| Compound | Space group | Functional | Remark | Formation energy [eV atom⁻¹] | lab value |
|---|---|---|---|---|---|
| cubic Li5PO | F-43m | PBEsol | - | -0.8 | - |
| orthorhombic Pb8S2Se3Te3 | Pmm2 | PBEsol | doubtful: it includes the strain energy of another functional's geometry | -0.4 | - |
| AlTaO4 | Pnc2 | PBEsol | - | -3.0 | - |
| monoclinic Pt2PdTiSi4 | Pm | WC | doubtful: it includes the strain energy of another functional's geometry | -0.6 | - |
| InGa2PBi2 | I-4m2 | PBE | doubtful: it includes the strain energy of another functional's geometry | 0.0 | - |
| La2ScFeO6 | Pm | PBEsol | - | -3.0 | - |
| orthorhombic HfFeH2 | Cmmm | LDA | doubtful: it includes the strain energy of another functional's geometry | -0.4 | - |
| orthorhombic W4Mo3 | Fmm2 | PET-OMAD-S (machine-learned potential) | - | 0.0 | - |
| orthorhombic SnO (tin monoxide) | Cmc2_1 | LDA | doubtful: it includes the strain energy of another functional's geometry | -1.4 | SnO (P4/nmm): formation enthalpy = -285.8 kJ/mol (298 K, Barin thermochemical tables) |
| orthorhombic Mg2InN | Cmcm | LDA | - | -0.7 | - |
| cubic AuInCo4Se8 | F-43m | MACE-MPA-0 (machine-learned potential) | - | -0.3 | - |
| rhombohedral In2Ga3P5 | R3m | SevenNet-l3i5 (machine-learned potential) | - | -0.3 | - |
| Cu2S | Fm-3m | PET-OMat-S (machine-learned potential) | - | 0.0 | Cu2S (orthorhombic): formation enthalpy = -79.5 kJ/mol (298 K) |
| orthorhombic NaCo3C | Amm2 | PBE | - | 0.3 | - |
| HfTi2GeO8 | Pm | PBEsol | - | -2.8 | - |
| HfZr2N3 | P-3m1 | LAK | - | -1.8 | - |